Simulation summary

Calculations on ZrS₂ (space group P4₂/nmc) with PBE yield a volume of 20.9 Å³/atom. With PET-OMAD-S (machine-learned potential), we obtain for TaW₃Ag (space group Cm) (-2% uniaxial strain along [001]) a volume of 16.0 Å³/atom. Calculations on CoNi₃ (space group Cmmm) (+1% biaxial strain in the (001) plane) with PBEsol yield a longest distance from Co to its first shell of neighbours of 2.471 Å and a strain normal to the (001) plane of -0.635 %. In the lab, PbO (Pbcm) shows a = 5.489, b = 5.891, c = 4.775 Å (diffraction, on the paper's own axes) and a density of 9.64 g/cm³ (massicot (orthorhombic)). Calculations on orthorhombic PbO (started as Pbcm) with rev-vdW-DF2 yield a lattice constant a of 5.941 Å, a lattice constant b of 5.527 Å, a lattice constant c of 4.786 Å, a density of 9.434 g/cm³, a mean distance to the nearest neighbour of 2.258 Å and a shortest distance from Pb to another atom of 2.258 Å. Calculations on NiZnO2 (space group P1) with PBE yield a formation energy of -0.90 eV/atom. Calculations on CrFe₄ (space group C2/m) with PBEsol yield a magnetic moment of 1.62 μB/atom. With LDA, we obtain for InAlN2 (space group C2/m) (remark: doubtful: it includes the strain energy of another functional's geometry) a formation energy of -0.61 eV/atom. With LDA, we obtain for Ga2NI (space group P-6m2) (on the lattice of Ga2NBr) a density of states within about 0.2 eV of the Fermi level of 0.170 states/eV per atom. Calculations on Hf₂Zr₃VN₆ (space group C2) with r2SCAN yield a lattice constant a of 5.518 Å, a lattice constant b of 9.595 Å, a lattice constant c of 5.490 Å, a density of 9.264 g/cm³, a mean distance to the nearest neighbour of 2.227 Å and a β of the conventional cell of 109.2 °. Calculations on wurtzite GaP with PBE yield a lowest optical phonon at the zone centre (negative if imaginary) of 77.28 cm⁻¹. Calculations on GdPrIn (space group Pnma) with PBE+U yield a lattice constant a of 6.980 Å, a lattice constant b of 5.222 Å and a lattice constant c of 10.23 Å. Calculations on Ti₂SnO₆ (space group C222) with PBE+U (remark: doubtful) yield an electron effective mass of 2.16 m_e.